DFT results

| Crystal | Symmetry | System | measured | Theory | Remark | Volume [Å³ per atom] |
|---|---|---|---|---|---|---|
| D019 MoIr3 | - | - | volume 14.29 Å³/atom (diffraction) | MACE-MPA-0 (machine-learned potential) | - | 14.5 |
| Sr2NF | Fd-3m | - | - | LDA | - | 17.7 |
| CdHg2ZnS4 | I-42m | - | - | mBEEF | - | 24.5 |
| InHgBi2Sb2 | Pm | - | - | LDA | - | 28.6 |
| RbKCl2F2 | Cmcm | - | - | MS0 | - | 23.8 |
| MgNb2B6 | P6/mmm | - | - | HSE | - | 9.1 |
| Sn3GeSi2 | P-1 | - | - | GGA-PBEsol | doubtful: it relaxed to a cell whose proportions differ from the given one's by over 8% | 27.2 |
| BaAgSn | P-6m2 | - | - | GGA-PBEsol | - | 29.7 |
| In3AlP3As | Cm | - | - | GGA-PBEsol | - | 24.7 |
| ZrSi3CGe3 | Pmm2 | - | - | GGA-PBEsol | - | 19.3 |
| Au5Cu | P-3m1 | - | - | GGA-PBEsol | - | 16.2 |
| SrSn2S3 | C2/m | - | - | GGA-PBEsol | - | 24.9 |
| BaMg4Ge3 | P4/mmm | - | - | LDA | - | 22.4 |
| NbNi3 | Pm-3n | - | NbNi3 (Pmmn): volume 12.32 Å³/atom (diffraction) | GGA-PBEsol | - | 12.1 |
| InSiTe3 | P-31m | (0001) biaxial strain, ε = +2.4% | - | rVV10 | - | 33.1 |
| Y3CuZn2 | P-3m1 | - | - | SOGGA | - | 21.1 |